First-principles data

formula  space group  method  result  experimental value
Na2Li3Hg2Bi5  I4mm  r²SCAN+rVV10  energy width of the hyperbolic regime 0.36 eV; CIELAB a* 1; minimum plasma frequency over polarization directions 1.54 eV; negative of the ratio of the real to the imaginary part of the permittivity at 633 nm 2.21; reflectance R at λ = 633 nm 70 %; visible light transmittance of a film 10 nm thick 50 %  -
K₂P₃  Fmmm, no. 69  an independent-particle absorption spectrum (r²SCAN+rVV10, shifted to HSE06's gap)  maximum theoretical power conversion efficiency (PCE) of a solar absorber layer 50 nm thick 14.0 %; refractive-index anisotropy at 589 nm 1.875; index of refraction at 589 nm 3.27; calculated absorption onset relative to the band gap 0.41 eV  -
NaPbP  P6₃mc, no. 186  DFT-r2SCAN  magnetic moment 0.00 μB per atom  -
NaGe₃P₃  Pmc2₁, no. 26  r²SCAN+rVV10  magnetic moment 0.00 μB per atom  -
K₂PtH₅  P4/mmm, no. 123  r²SCAN+rVV10  spin polarization of the current (negative for minority spin) 0.0 %; rms Fermi velocity 8.40 10⁵ m/s; lowest plasma frequency ω_p along any direction 1.42 eV; ρλ product 42.3 10⁻¹⁶ Ω m²; minimum ρλ over the transport axes 19.9 10⁻¹⁶ Ω m²; ρλ figure of merit along the least favorable axis 96.0 10⁻¹⁶ Ω m²  -
Na₂Mg₂Br₃Cl₃  R3, no. 146  DFT-r2SCAN  cell volume per atom 24.6 A^3/atom  -
Na5PS4Cl2  Amm2  DFT-r2SCAN  high-frequency dielectric constant ε_∞ (r2SCAN) 3.04  -
ThCuSn  Imm2, no. 44  DFT-r2SCAN  magnetic moment 0.00 μB per atom  -
Y₂Cu₂SnSi  P3m1, no. 156  DFT-r2SCAN  calculated energy band gap 0.00 eV  -
CsHgBrCl₂  P3₂21, no. 154  r²SCAN+rVV10  highest hole effective mass in any crystal direction 1.87 mₑ; vertical energy spacing from the valence band edge to the next band below 0.42 eV; smallest vertical gap to the next band up among states near the conduction band edge 1.40 eV; closest approach in energy of the top valence band to the next lower band around the VBM 0.24 eV; heaviest directional mass among electrons and holes 1.87 mₑ; larger of the electron and hole density-of-states effective masses 2.71 mₑ  -
Tl3(OH)2Cl  Cm  vdW-DF-cx  cell volume per atom 18.8 A^3/atom  -
YSnSi  Cmcm, no. 63  DFT-r2SCAN  E_form -0.60 eV/atom  -
KLi₃I₄  I-42m, no. 121  DFT-r2SCAN  E_form -1.42 eV/atom  -
BaS3  P-421m  DFT-HSE06  calculated lowest direct bandgap 2.48 eV  BaS3 (P-421m): optical gap = 2.6 eV (give or take 0.1, at room temperature, from a Tauc plot of transmittance, on a polycrystalline film)
Pb4TeBr6  Cm  r²SCAN+rVV10  E_form -0.93 eV/atom  -
double perovskite Cs2AgAsCl6  Fm-3m  r²SCAN+rVV10  theoretical density 3.97 g/cm^3; decomposition energy (negative if stable) -5 meV atom⁻¹; cohesive energy per atom 3.07 eV/atom  -